Sn₃Ca₂O₈ [C2/m] by an optimally tuned hybrid with spin-orbit coupling -> computed E_g 5.3 eV
Sc₂Cu₂Sr₃O₅S₂ [I4/mmm] by HSE06 -> computed E_g 3.1 eV [expt.: band gap 3.1 eV]
SrZrO3 [Pnma] by HSE06 -> computed E_g 5.3 eV
AlCd₂BiO₆ [R3] by HSE06 -> computed E_g 2.2 eV
Pb₃₁CaSe₃₂ [Pm-3m] by HSE06 -> computed E_g 0.7 eV
BeCd₄Se₅ [I-4] by HSE06 -> computed E_g 2.0 eV
GeAs2Se4 [R-3m], start: r²SCAN by GW (G₀W₀@r2SCAN) -> computed E_g 0.8 eV
face-centered cubic rhodium, ISPIN = 1 by r²SCAN -> computed E_g 0.0 eV [expt.: Rh (Fm-3m): band gap 0 eV (a metal, no gap)]
La₁₂Sb₃PO₂₈ [C2/m] by r2SCANh -> computed E_g 4.1 eV
RhLaS₃ [Pnma] by HSE06 -> computed E_g 1.3 eV
Ra2Ta2O7 [Cmcm] by HSE06 -> computed E_g 4.5 eV
ThK₂O₃ [C2/c] by r²SCAN -> computed E_g 4.4 eV
KAsO₂NH [R-3] by HSE06 -> computed E_g 5.7 eV
NbCuK₂S₄ [Fddd] by DD-r2SCANH with spin-orbit coupling -> computed E_g 3.8 eV
GaEr₃S₆ [Pnnm] by HSE06 (remark: 4f levels left out) -> computed E_g 1.7 eV [expt.: GaEr3S6 (Cmc21): band gap 3.08 eV (powder, optical absorption edge)]
Ga₈Cu₇AgO₁₆ [P1] by HSE06 -> computed E_g 1.5 eV
ZnCd₂Se₃ [Imm2] by an optimally tuned hybrid with spin-orbit coupling -> computed E_g 2.0 eV [expt.: ZnCd2Se3 (alloy, P63mc): band gap 1.99 eV (295 K, photoluminescence)]
Sn₄TiCa₇Se₁₆ [C2/m] by HSEsol -> computed E_g 0.0 eV
Al₂Fe₂Se₅ [Cm] by r2SCAN+U+rVV10 -> computed E_g 1.4 eV
NdIn3Al8Sb12 [P1] by HSEsol (remark: 4f levels left out) -> computed E_g 1.6 eV
ZnCu₁₆Ca₇S₁₆ [C2] by r2SCANh -> computed E_g 1.7 eV
Ba3Ga3SbSi2O14 [P321] by HSE06 -> computed E_g 5.4 eV
ZrK₂I₆ [R-3] by HSE06+D3 -> computed E_g 2.6 eV
lithium calcium germanate [I-42m] by HSE06+D3 -> computed E_g 6.4 eV